crystal	symmetry	system	functional	remark	result	measured
Ti47RuBeGe47	Pm	-	r²SCAN	-	volume 16 Å³/atom	-
β-Si3N4	P63/m	-	HSE06	-	volume 10 Å³/atom	volume 10.40 Å³/atom (295 K, diffraction)
Ti8Ru13Ge7	No. 1	-	r²SCAN	-	density 9.41 g/cm³; cohesive energy 5.95 eV/atom; states at Fermi level 0.178 per eV per atom	-
Ti2Os3Si	Immm	-	r²SCAN	-	shear modulus 157 GPa; Young's modulus 398 GPa	-
CaAg5Al7	No. 44	-	r²SCAN	-	volume 18 Å³/atom	-
K8Ba7SnNb8S32	No. 6	-	HSEsol	-	density 3.33 g/cm³; energy above competing phases 30 meV/atom	-
potassium dihydrogen orthovanadate	No. 43	-	r²SCAN	-	shear modulus 13 GPa; Young's modulus 33 GPa	-
Sr17O16(O2)	No. 187	-	r²SCAN	-	magnetic moment 0.0 μB/atom	-
LiMgMnIn13GaAs16	No. 5	-	r2SCAN+rVV10	-	volume 27 Å³/atom	-
TiNb13ReB30(0001) surface	No. 187	-	r²SCAN	-	work function 4.1 eV	-
Ag3SbO4	No. 76	NM calculation	r²SCAN	-	formation energy -0.8 eV/atom	-
Ga2Ti4N3	No. 166	-	r²SCAN	-	shear modulus 109 GPa; Young's modulus 274 GPa	-
Ba2AgBi	No. 225	-	r2SCAN+rVV10	-	formation energy -0.8 eV/atom	-
PtCu2	No. 47	-	r²SCAN	-	magnetic moment 0.0 μB/atom	-
Rb2GeCl4(112) surface	No. 62	-	r2SCAN+rVV10	-	surface energy 0.3 J/m2	-
Cs2Cu2TiGeO6	No. 11	-	r²SCAN	-	bulk modulus 33 GPa	-
cadmium orthosilicate(21-31) surface	No. 148	-	r2SCAN+rVV10	perhaps lowered by a distortion	surface energy 1.1 J/m2	-
LiCu2NbS4	No. 144	niobium-site zirconium (ZrNb)	the study of a defect (r2SCAN, against HSE06's band edges)	-	defect's formation energy in mid-gap, under the growth that favours it 1.54 eV	-
Ti25N26	R-3m	-	r²SCAN	-	shear modulus 197 GPa; Young's modulus 483 GPa	-
TiMo7N12(001) surface	No. 8	-	PBEsol	-	surface energy 1.7 J/m2	-
Ni2BeSi2	No. 164	-	r²SCAN	-	magnetic moment 0.0 μB/atom	-
divanadium pentoxide	No. 12	-	r²SCAN	-	formation energy -2.5 eV/atom	V2O5 (Pmmn): formation enthalpy -373 kcal/mol, or -2.31 eV/atom (298 K)
BaLu2O4	No. 62	-	HSE06	-	theoretical band gap 4.7 eV	-
Mg3Pd13Si2	P4/mmm	-	PBEsol	-	volume 15 Å³/atom	-